Computed values

Mo3B2 [#127], Y at the Mo position (Y_Mo) (6-fold site), on 1 of 18 sublattice sites; GGA-PBEsol; density of states within about 0.4 eV of the Fermi energy 0.499 states/eV per atom
TiWHf2O8 [#35], (010)-oriented surface, t_film = 10.1 Å; GGA-PBEsol; magnetic moment per atom 0.11 μ_B/atom
Sc2InN3 [Pmmn], (001) surface, 9.6 Å film; r²SCAN; IP 4.55 eV
zinc-blende CdS [F-43m]; r²SCAN; lattice constant a 5.888 Å [lab value: a = 5.818 Å]
TiMoSi2C4 [P3m1], neutral Si vacancy (site 2 of 2), 32-atom cell; LDA; density of states within about 0.4 eV of the Fermi energy 0.264 states/eV per atom
Sc2ZrO [P63/mmc], (11-20) surface, 7.9 Å film; HSE06; electron work function 3.28 eV
LaPdAgAl2 [Cmme]; r²SCAN+SOC; density of states within about 0.4 eV of the Fermi energy 0.620 states/eV per atom
Pd4Mo4WV7 [#107]; HSE06; cell volume per atom 14.3 Å³/atom
Pd2Ta [#71], As at the Pd position (As_Pd), on 1 of 18 sublattice sites; HSE06; ΔE_sub 0.51 eV
GaPt2Y2 [#127]; PET-OMAD-S (machine-learned potential); cell volume per atom 20.5 Å³/atom
magnesium orthosilicate [#164], Sc at the Mg position (Sc_Mg) (site 1 of 2), on 1 of 8 sublattice sites; r²SCAN; ΔE_sub 0.11 eV
Ni4Fe5Mn [#99], (110)-oriented surface, t_film = 5.2 Å; GGA-PBEsol; density of states within about 0.2 eV of the Fermi energy 1.066 states/eV per atom; DOS spin polarization near E_F -51.28 %; highest spin moment of any atom 3.825 μ_B